GGA-PBE predicts that silicon(IV) oxide (space group P2_12_12_1) ((100) plane strained biaxially by +1.5%) has a unit-cell parameter a of 7.124 Å, a cell parameter along the b axis of 7.295 Å, a c of 7.296 Å, a ρ of 2.105 g cm⁻³, a mean NN distance of 1.625 Å and a shortest bond length from O to its first coordination sphere of 1.625 Å. As measured, SiO2 (P212121) has a = 7.09, b = 7.22, c = 7.3 Å (diffraction, on the paper's own axes). As measured, unstrained SiO2 (β-tridymite, P212121) has a density of 2.239 g/cm³ (428 K).

GGA-PBEsol predicts that BaSrHf2O6 (space group Pmm2) has a cell volume per atom of 14.1 Å^3/atom.

GGA-PBE gives Be2NiZnAl2 (space group Pm) (pressure: 12 GPa) a unit-cell parameter a of 5.367 Å, a cell parameter along the b axis of 4.702 Å, a c of 6.204 Å, a ρ of 4.544 g cm⁻³ and a mean NN distance of 2.216 Å.

PBE+D3 gives Ag2PbAsI (space group P3m1) (-0.75% biaxial strain in the (0001) plane) a calculated minimum vertical band gap of 0.703 eV.

HSE06@PBE predicts that Ga6PN5 (space group P31m) ((0001) plane strained biaxially by +0.5%) has a calculated band gap E_g of 2.42 eV.

GGA-PBEsol gives copper aluminum dioxide (space group I-42d) (under biaxial strain of +2.4% in the (001) plane, other dimensions fixed) (remark: doubtful) a density of states within about 0.2 eV of the Fermi energy of 0.118 states/eV per atom and an energy relative to the unstrained structure of 10.86 meV/atom.

PET-OMAD-S (machine-learned potential) predicts that CdHg4S5 (space group R3m) has a min. optical phonon freq. at Γ (imag. as negative) of 17.84 cm-1.

PBEsol+U predicts that cubic perovskite potassium trifluoronickelate (space group Pm-3m) ((001) plane strained biaxially by -0.75%) (remark: not the ground state) has a cell volume per atom of 12.7 Å^3/atom.

r2SCAN+D3(BJ) predicts that SbI3 (space group P63) (-1.2% uniaxial strain along [11-20]) has a harmonic mean of the directional hole effective masses of 3.609 m₀, an energy relative to the unstrained structure of 0.314 meV/atom and a uniaxial stress (tension positive) of -0.191 GPa.

GGA-PBEsol predicts that Ba3ZrTi2O9 (space group P4mm) has a unit-cell parameter a of 4.064 Å, a c of 12.17 Å, a ρ of 6.138 g cm⁻³, a mean NN distance of 2.151 Å, a shortest bond length from Ba to its first coordination sphere of 2.791 Å and a d_max from Ba to its first coordination shell of 3.027 Å.

SCAN predicts that chalcopyrite BeGeP2 (-1.5% uniaxial deformation along [001]) has an energy relative to the unstrained structure of 1.818 meV/atom and a uniaxial stress (tension positive) of -2.046 GPa.

GGA-PBEsol predicts that HgMg3S2Te2 (space group P3m1) has a harmonic mean of the directional hole effective masses of 0.227 m₀.

GGA-PBEsol predicts that CaPt2P2 (space group I4/mmm) has a density of states within about 0.2 eV of the Fermi energy of 0.360 states/eV per atom.

r2SCAN+rVV10 gives BaCaCr2O6 (space group P4/mmm) (opposite spins on successive (001) layers) a magnetic moment of 0.00 μB/atom.

GGA-PBEsol gives LaNdCrO4 (space group I4mm) an E_form of -2.88 eV per atom.

GGA-PBE gives Mg4TeSe3 (space group R3m) ((0001) plane strained biaxially by -3%) a harmonic mean of the directional hole effective masses of 0.464 m₀, an energy relative to the unstrained structure of 12.84 meV/atom and a ⟨σ_∥⟩ (tension positive) of -2.458 GPa.

GGA-PBE predicts that δ-zirconium(II) hydride has a ρ of 5.573 g cm⁻³, a mean NN distance of 2.082 Å, a unit-cell parameter a of 4.808 Å and an average nearest-neighbor distance at the 8-coordinate Zr site of 2.082 Å. In experiments on ZrH2 (I4/mmm), the density is 5.74 g/cm³.

r²SCAN gives TiTaGe2Si2 (space group F222) (-1.5% uniaxial deformation along [100]) a unit-cell parameter a of 4.832 Å, a cell parameter along the b axis of 8.525 Å, a c of 8.697 Å, a ρ of 7.977 g cm⁻³, a mean NN distance of 2.568 Å and a shortest bond length from Si to its first coordination sphere of 2.547 Å.

r²SCAN gives AlBN2 (space group P-6m2) (remark: doubtful: it includes the strain energy of another functional's geometry) an E_form of -0.51 eV per atom.

GGA-PBE predicts that ZnO (space group F-43m) (+1.6% uniaxial strain along [111], other dimensions held) (remark: without LO-TO splitting) has an ω_max(Γ) of 350 cm-1. In the lab, unstrained ZnO (P63mc) shows a highest zone-centre phonon of 551.7 cm⁻¹ (single crystal, 10 K, inelastic neutron scattering).

GGA-PBE gives baddeleyite (zirconium(IV) oxide) (ε = +2% along [001], all other strain components zero) an effective mass of electrons of 1.61 m₀.

GGA-PBEsol predicts that niobium monohydride (space group I4/mmm) has a cell volume per atom of 9.8 Å^3/atom.

GGA-PBE gives BaNi4Cu5Ge4 (space group I4/mcm) a magnetic moment of 0.00 μB/atom.

r²SCAN predicts that TlGaSeTe (space group P-6m2) (-1.5% uniaxial deformation along [1-100]) has a calculated band gap E_g of 0.00 eV.